Calculated properties

orthorhombic palladium diselenide (Pbca); rVV10; density of states within about 0.4 eV of the Fermi level: 0.597 states/eV per atom
monoclinic BiLiBr₄ (C2/m), 2D sheet, 1 layer thick; PBEsol+D3(BJ); electron affinity: 4.55 eV
(110) orthorhombic SnHfS₄ surface (Imma), 5.2 Å thick film; HSE06@PBE; calculated smallest direct gap: 2.199 eV
orthorhombic bismuth selenoiodide (Pnma); LDA (remark: doubtful: it includes the strain energy of another functional's geometry); energy of formation: -0.53 eV/atom; vs experimental value: formation enthalpy -102.7 kJ/mol (powder, 298 K, EMF of concentration cells)
(112̄0) rhombohedral ordered InAs₀.₆Sb₀.₄ surface (R3m), 4.4 Å thick film; PBEsol; electron affinity: 3.68 eV
AlBSb2 (R3m), Si substituting for B, 1 in 7; r2SCAN; density of states within about 0.4 eV of the Fermi level: 0.159 states/eV per atom
GaSe (P-6m2), sheet, 4 layers; PBE+D3(BJ); cleavage energy: 0.30 J/m2
(112̄0) InZr₂C MAX phase surface (P6₃/mmc), 8.3 Å thick film; PBEsol; density of states within about 0.2 eV of the Fermi level: 0.801 states/eV per atom